Calculated properties

When Sr$_{4}$PdCu$_{3}$ (Pmm2, orthorhombic) is calculated with DFT-r2SCAN, the electrical resistivity at 300 K is 16.9 μΩ·cm.
We ran DFT-PBEsol on CaAg10Al2 (Fmmm) and found that its electrical resistivity at 300 K is 9.6 μΩ·cm.
We ran DFT-r2SCAN on Li4Sm3Ge4 (Immm) and found that its electrical resistivity at 300 K is 39.9 μΩ·cm.
When rock-salt titanium carbide is calculated with DFT-PBEsol, the electrical resistivity at 300 K is 12.5 μΩ·cm. Experiment gives TiC (Fm-3m) a resistivity of 68 μΩ cm (295 K, handbook value).
When RuZn$_{5}$ (Immm, orthorhombic) is calculated with DFT-r2SCAN, the electrical resistivity at 300 K is 22.4 μΩ·cm.
When CaZnSi (P63/mmc) is calculated with DFT-r2SCAN, the electrical resistivity at 300 K is 47.4 μΩ·cm.
When Mo$_{3}$B$_{4}$ (Immm, orthorhombic) is calculated with DFT-r2SCAN, the electrical resistivity at 300 K is 23.6 μΩ·cm.
We ran DFT-r2SCAN on Sr$_{2}$AgAl$_{3}$ (Cm, monoclinic) and found that its electrical resistivity at 300 K is 48.8 μΩ·cm.